Computed values

We ran PET-OMat-S (machine-learned potential) on Pb2CdS3 (space group P-3m1) and found that its formation enthalpy is -0.5 eV atom⁻¹.
When monoclinic nickel tungstate (+1.5% (100) biaxial strain) is calculated with HSE06 (remark: not the ground state), the lattice parameter along the a axis is 4.550 angstrom, the lattice parameter b is 5.757 angstrom, the c-axis length is 4.976 angstrom, the D_calc is 7.811 g/cm^3, the mean nearest-neighbour distance is 1.873 angstrom and the minimum first-shell coordination distance d_min of W is 1.790 angstrom. In the lab, NiWO4 (P2/c) shows a = 4.6, b = 5.666, c = 4.912 Å (powder X-ray diffraction, on the paper's own axes).
We ran SevenNet-l3i5 (machine-learned potential) on SeZr2 (space group P-3m1, trigonal) (same cell size and shape as Zr2S) (remark: without LO-TO splitting) and found that its highest optical phonon frequency at Γ is 256 cm-1.
When Mg2Zn2S3Se (space group Pm) is calculated with r2SCAN+D4, the computed bandgap energy is 2.9 eV.
When TaZn3 (space group P4/mmm) is calculated with PBEsol, the mean atomic volume is 15 Å^3/atom.
We ran HSE06 on ordered Sc0.5Al0.5N (space group R3m, rhombohedral) (external pressure of 12 GPa) and found that its computed minimum direct energy gap is 4.463 eV.
When AgCuY2 (space group Amm2, orthorhombic) is calculated with PBEsol, the formation enthalpy is -0.3 eV atom⁻¹.
When rutile-type iridium oxide is calculated with PBEsol, the mean atomic volume is 11 Å^3/atom. Measurements on IrO2 (P42/mnm) find a volume of 10.68 Å³/atom (diffraction).
We ran HSE06+D3(BJ) on PtS2Se2Ti (space group P-3m1, trigonal) (remark: without LO-TO splitting) and found that its highest optical phonon frequency at Γ is 360 cm-1.
We ran LDA on C40 chromium disilicide (space group P6222, hexagonal) (-1.5% (0001) biaxial strain) and found that its strain energy per atom is 7.938 meV per atom and its average in-plane normal stress (+ tensile, − compressive) is -7.633 GPa.
When ScAl2Si2 (space group P-3m1) is calculated with PBEsol, the c-axis resistivity–mean free path product is 107.2 10⁻¹⁶ Ω m².
When BeCdSe2 (space group Pmn21, orthorhombic) is calculated with PBEsol, the average electron effective mass is 0.15 m₀.
When AlGa3In2P6 (space group P3m1, trigonal) is calculated with GFN1-xTB (tight binding), the elastic stiffness constant C44 is 26.32 GPa, the Poisson's ratio ν_H in the Hill approximation is 0.302, the empirically predicted hardness H_V is 4.896 GPa, the speed of sound (longitudinal, polycrystalline) is 5.425 km/s, the aggregate shear-wave velocity V_S is 2.891 km/s and the elastic Debye temperature θ_D is 336.9 K.
We ran PBEsol on layered antiperovskite Br3Li7O2 (remark: without LO-TO splitting) and found that its highest optical phonon frequency at Γ is 580 cm-1.
We ran WC on Bi2CdPb (space group I-42d, tetragonal) and found that its density of states N(E) averaged over approximately E_F ± 0.4 eV is 0.289 states/eV per atom.
We ran PBEsol+DMFT on BrCsO6Ti (space group P312, trigonal) (same cell size and shape as CsTiO6I) and found that its largest screened d-shell local moment in the paramagnetic phase is 0.000 Bohr magnetons and its largest instantaneous d-shell magnetic moment is 1.141 Bohr magnetons.